Crystal  Space group  Case  Method  Remark  Calculated band gap [eV]  measured
orthorhombic Al1 Co8 Nb1 Ti2  Fmmm  -1% biaxial strain in the (001) plane  DFT-PBEsol  -  0.00  -
trigonal Ge1 Ni1 S3  P-31m  -  hybrid DFT (HSE06)  -  0.00  -
GeTe2  I-42d  -  HLE16  -  0.26  GeTe2 (phase not stated): optical gap = 0.82 eV (film, annealed at 100 °C, partly crystallised, Tauc plot)
Pb5ZnS3Te3  P3m1  on the lattice of Pb5CdS3Te3  hybrid DFT (HSE06)  -  1.08  -
HgZnO2  R-3m  -2.4% biaxial strain in the (10-10) plane  DD-r2SCANH  doubtful: a label or description may not fit the structure that was computed  2.85  -
BaNiPdP4  I-4m2  -1% uniaxial strain along [100]  r2SCAN+rVV10  -  0.00  -
InBr  Cmcm  -1.5% biaxial strain in the (010) plane  HSEsol  -  0.84  unstrained InBr (Cmcm): band gap = 2.13 eV (single crystal, 2 K, wavelength-modulated absorption)
tetragonal Fe7 Pd9  I4/mmm  +0.5% biaxial strain in the (110) plane  PBEsol+DMFT  not the ground state  0.00  -
Y3As2Bi  P-3m1  P3m1 order with 17% unlike pairs  MS-PBEl  -  0.00  -
YAB (YAl3B4O12)  -  -  HSE12s  -  7.79  optical gap = 7.29 eV (vacuum-ultraviolet transmission cutoff)
tetragonal Ge4 Ir5 Ru1 Ta2  I4/mmm  +0.8% biaxial strain in the (001) plane  hybrid DFT (HSE06)  -  0.00  -
BaCo4O7  P63/m  -  DFT-PBEsol  not the ground state  0.00  -
PtPd5As  P4/mmm  -1.5% biaxial strain in the (001) plane  TM  -  0.00  -
InCuFe2S4  I-42m  -0.75% biaxial strain in the (001) plane  DFT-PBEsol  -  0.00  -
CoPtPd6Si8  Pm  -  AM05  -  0.00  -
scheelite-type lanthanum arsenate  -  -  r2SCANh  -  6.10  -